First-principles data

LDA gives an isolated sheet of CoCrCl$_6$ an ionisation energy of 6.37 eV. LDA predicts that FeTaO$_4$ [Cmmm] (remark: not the ground state; doubtful: it includes the strain energy of another functional's geometry) has a ΔE$_f$ of -2.39 eV/atom. PET-MAD-S 1.6 (machine-learned potential) gives ordered Si$_{0.5}$Sn$_{0.5}$ [Fm$\bar{3}$m] a cell volume per atom of 22.6 Å3/atom. LDA gives B2 CoAl [Pm-3m] a density of states N(E) averaged over approximately E$_F$ ± 0.2 eV of 0.403 states/eV per atom and a Fermi velocity averaged over the Fermi surface of 3.402 10⁵ m/s. PBEsol gives Bi$_2$AuCuS$_4$ [Pm] (-0.75% biaxial strain in the (001) plane) a cell volume per atom of 22.2 Å3/atom. PET-MAD-S 1.6 (machine-learned potential) gives magnesite (MgCO$_3$) [R$\bar{3}$c] a cell volume per atom of 9.3 Å3/atom. In the lab, it shows a volume of 9.29 Å³/atom (diffraction). PET-OMAD-S+D3(BJ) (machine-learned potential) predicts that MgCdPI [P3m1] (+1% biaxial strain in the (0001) plane) has a frequency of the lowest Γ-point optical mode (negative values denote imaginary frequencies) of 35.79 cm-1. PBEsol predicts that HfSn$_3$S$_8$ [R$\bar{3}$m] has an electron effective mass m* of 0.41 m_e. PBEsol predicts that Ca2ZrTiO6 [Fm-3m] has a ΔE$_f$ of -3.18 eV/atom. PET-OMat-S (machine-learned potential) gives Sn$_2$GeC [Pm] a B$_0$ of 39 GPa. PBEsol gives TaNbO$_5$ [I4mm] (at 4 GPa) a calculated direct band gap of 1.363 eV. WC gives Sr$_2$SnNbO$_6$ [P4/mmm] a density of states N(E) averaged over approximately E$_F$ ± 0.2 eV of 0.348 states/eV per atom.